DFT results

## TaRe₂C₂ [No. 63]
DFT (r2SCAN) results
heat of formation: 0.08 eV/atom

## Cu₂GeSe₃ (copper germanium selenide) [No. 1]
DFT (PBEsol) results
heat of formation: -0.16 eV/atom
measured: Cu2GeSe3 (Cc): formation enthalpy -173.9 kJ/mol, or -0.3004 eV/atom (powder, 298 K, EMF with a solid Cu+ electrolyte)